Simulation summary

Crystal, Space group, Case, Method, Remark, Result, lab value
Li3MgV8O16, #8, -, PBE+U, -, maximum spin magnetic moment on a single atom 1.940 μ_B, -
NaInFe4O8, #216, -, rSCAN, not the ground state; doubtful, maximum spin magnetic moment on a single atom 4.136 μ_B, -
Hf2TiVO8, #12, -0.8% biaxial strain in the (001) plane, PBEsol, -, maximum spin magnetic moment on a single atom 0.957 μ_B; strain energy per atom 1.506 meV atom⁻¹; average of the two in-plane principal stresses (tension taken as positive) -2.313 GPa, -
LiLaVO4, P4/nmm, spins alternating (100) planes, PBEsol+U, -, maximum spin magnetic moment on a single atom 0.712 μ_B; ΔE with respect to the FM-initialized state 0.54 meV per V atom, -
ZnMnSe2, #160, -, PW91, -, maximum spin magnetic moment on a single atom 4.272 μ_B, -
CaCuV4O12, #2, -, PBE, -, maximum spin magnetic moment on a single atom 0.590 μ_B, -
Zr6MnTe2, #189, -, HSE06, -, maximum spin magnetic moment on a single atom 3.288 μ_B, -
AgSnFe2F9, #15, -, PBE+U, -, maximum spin magnetic moment on a single atom 4.410 μ_B, -
CuInF4, Cmmm, -, r2SCAN, -, maximum spin magnetic moment on a single atom 0.149 μ_B, -
SrCoSi2O6, #15, -, r2SCAN, -, maximum spin magnetic moment on a single atom 2.710 μ_B, -
FeAlO3, R-3, -, r2SCAN, -, maximum spin magnetic moment on a single atom 4.130 μ_B, -
MgCo3O4, Pm, -, PBEsol, -, maximum spin magnetic moment on a single atom 2.526 μ_B, -
MgMn2Se3, #63, "+3% biaxial strain in the (001) plane, other dimensions held", PBE, -, maximum spin magnetic moment on a single atom 4.088 μ_B; strain energy per atom 15.13 meV atom⁻¹; average of the two in-plane principal stresses (tension taken as positive) 3.941 GPa, -
LiPbTiH6, #119, -, rSCAN, -, maximum spin magnetic moment on a single atom 0.491 μ_B, -
MnWSb2, #164, -, PBE, -, maximum spin magnetic moment on a single atom 3.017 μ_B, -
BaSrRu2O6, Imm2, +2% biaxial strain in the (001) plane, HSE06, -, maximum spin magnetic moment on a single atom 1.123 μ_B, -
MnNi3, #123, -, PBE, -, maximum spin magnetic moment on a single atom 2.912 μ_B, "MnNi3 (Pm-3m): ordered moment = 3.5 μB (for Mn, roughly)"
MnTiCl6, -, "two-dimensional crystal, +2.4% biaxial strain in its plane", PBE, -, maximum spin magnetic moment on a single atom 4.386 μ_B, -
Ca2Mn2Bi6O13, Pm, -, PBE+U, -, maximum spin magnetic moment on a single atom 4.630 μ_B, -
LiBaMnF6, #9, -, PBE+U, -, maximum spin magnetic moment on a single atom 3.820 μ_B, -
cerium tritelluride, -, "two-dimensional crystal, -2% biaxial strain in its plane", r2SCAN+rVV10, -, maximum spin magnetic moment on a single atom 0.847 μ_B, -
K2FeV2O7, #113, -, PBE+U, -, maximum spin magnetic moment on a single atom 3.710 μ_B, -
Cu2SnGeO6, #146, -, PBEsol0, -, maximum spin magnetic moment on a single atom 0.697 μ_B, -
Cs2TlFeF6, #225, +1.12% shear strain between [110] and [001], PBE, -, maximum spin magnetic moment on a single atom 4.297 μ_B, -